Volume: theory against experiment

### C6H3OP (Pnma)
| source | value | notes |
|---|---|---|
| r2SCAN+rVV10 | 13.49 Å³/atom | calculated |
| measured | 14.24 Å³/atom | 100 K, diffraction |

### ScAgSn (P-62m)
| source | value | notes |
|---|---|---|
| DFT-PBEsol | 20.65 Å³/atom | calculated |
| DFT (r2SCAN) | 21.31 Å³/atom | calculated |
| DFT-PBE | 21.92 Å³/atom | calculated |
| PET-OMAD-S (machine-learned potential) | 20.62 Å³/atom | calculated |
| SevenNet-0 (machine-learned potential) | 21.79 Å³/atom | calculated |
| measured | 20.94 Å³/atom | 293 K, diffraction |

### C5H5NICl (P-1)
| source | value | notes |
|---|---|---|
| r2SCAN+rVV10 | 13.51 Å³/atom | calculated |
| measured | 14.76 Å³/atom | 295 K, diffraction |

### C6H5O3N (P21)
| source | value | notes |
|---|---|---|
| r2SCAN+rVV10 | 9.12 Å³/atom | calculated |
| measured | 9.62 Å³/atom | 200 K, diffraction |
| measured | 10.30 Å³/atom | 298 K, diffraction |

### Ba(VO)2(PO4)2 (P21/c)
| source | value | notes |
|---|---|---|
| r2SCAN+U | 13.07 Å³/atom | calculated |
| measured | 13.01 Å³/atom | diffraction |

### CsV3O6(SeO3)2 (P63)
| source | value | notes |
|---|---|---|
| r2SCAN+U | 14.32 Å³/atom | calculated |
| DFT (r2SCAN) | 14.32 Å³/atom | calculated |
| measured | 14.33 Å³/atom | 298 K, diffraction |

### SrCu2Si2 (I4/mmm)
| source | value | notes |
|---|---|---|
| DFT-PBEsol | 16.82 Å³/atom | calculated |
| DFT (r2SCAN) | 17.25 Å³/atom | calculated |
| r2SCAN+rVV10 | 17.07 Å³/atom | calculated |
| DFT (LDA) | 16.27 Å³/atom | calculated |
| DFT-PBE | 17.55 Å³/atom | calculated |
| measured | 17.64 Å³/atom | diffraction |

### PbZn2(BO3)2 (Pccn)
| source | value | notes |
|---|---|---|
| DFT (r2SCAN) | 13.4 Å³/atom | calculated |
| measured | 13.37 Å³/atom | 290 K, diffraction |